DFT results

compound & space group & method & cell volume per atom [Å3/atom] & measured \\
\hline
KF$_{3}$ & Pnma, no. 62 & r2SCAN+rVV10 & 14.9 & - \\
silica sodalite (SiO$_{2}$) & Im-3m, no. 229 & r2SCAN & 19.8 & SiO2 (P3221): volume 12.54 Å³/atom (diffraction) \\